First-principles data

Formula; Space group; Functional; Remark; Theoretical bandgap [eV]; measured
InGa3O6; Cm; DFT-r2SCAN; -; 2.34; In0.5Ga1.5O3 (alloy, monoclinic beta-Ga2O3 type (dominant), C2/m): band gap = 4.55 eV (film)
NiZr2Te4; Cm; r²SCAN+rVV10; -; 0.00; -
Nb5Mo intermetallic; No. 123; DFT-r2SCAN; -; 0.00; -
AgPdZr2F11; C2/m; DFT-r2SCAN; -; 1.39; -
TmCuW2O8 (thulium copper tungsten oxide); No. 13; DFT-HSE06; 4f levels left out; 2.40; -
Ca7Mg4AuO12; Cm; PBE0; -; 2.96; -
InAlN2 (indium aluminum nitride); No. 33; DD-RSH-CAM with spin-orbit coupling; -; 3.18; Al0.5In0.5N (alloy, wurtzite, P63mc): optical gap = 2.56 eV (film, sputtered on sapphire, degenerate n-type 10^20-10^21 cm-3, Burstein-Moss shifted)
TcBe16Sn15As32; P-4; DFT-HSE06; -; 1.03; -
Mg8Mn3O11 (magnesium manganese oxide); No. 166; r²SCAN+U+rVV10; -; 3.26; -
MnFeAs (manganese iron arsenide); No. 189; DFT-r2SCAN; -; 0.00; -
BeP2 (beryllium phosphide); No. 15; GW (G0W0 from r²SCAN); -; 1.79; -
BiScTe3 (bismuth scandium telluride); No. 160; DFT-HSE06; -; 1.29; -
Gd3ScO6 (gadolinium scandium oxide); No. 36; DFT-HSE06; -; 5.23; -
La7Ag8InO16; R-3m; B3LYP; -; 3.70; -
BaBeS2 (barium beryllium sulfide); No. 122; DFT-HSE06; -; 3.09; -
Ca5CdO6 (calcium cadmium oxide); No. 12; DFT-HSE06; -; 4.74; -
Y7Cu3Te12; P1; DFT-r2SCAN; -; 0.77; -
TiW2O8 (titanium tungsten oxide); No. 13; DFT-HSE06; -; 3.72; -
TiSe2 (titanium selenide); No. 166; r²SCAN+rVV10; -; 0.00; TiSe2 (1T, normal (undistorted) phase, P-3m1): band gap = 0.08 eV (single crystal, ARPES)
inverse spinel Zn2SnO4; Imma; DD-r²SCANH with spin-orbit coupling; -; 3.87; -
Ba6Lu2W3O18 (barium lutetium tungsten oxide); No. 166; DFT-HSE06; -; 4.22; -
orthorhombic BiB3O6; -; DFT-r2SCAN; -; 4.51; BiB3O6 (C2): band gap = 4.55 eV (single crystal)
TcCd8Zn7Si16P32; No. 5; DFT-HSE06; -; 1.05; -
Na4Sn3S8 (sodium tin sulfide); No. 15; DFT-HSE06; -; 2.69; -
InAl2P3; Imm2; DFT-r2SCAN; -; 1.85; -
AgZnInTe3 (silver zinc indium telluride); No. 8; DFT-HSE06; -; 1.02; -
YBi7Si8O28; No. 5; r²SCANh; -; 3.73; -
BiAl(BO3)2; R-3; DFT-HSE06; -; 5.59; -
Ba2InSbTe5; No. 62; r²SCANh; -; 1.37; -
Li2GeF6; No. 136; DFT-HSE06; -; 8.80; -
LaTaO4; Cmc21; DFT-HSE06; -; 4.94; -
KNaCl2 (potassium sodium chloride); No. 166; DFT-HSE06; -; 6.38; -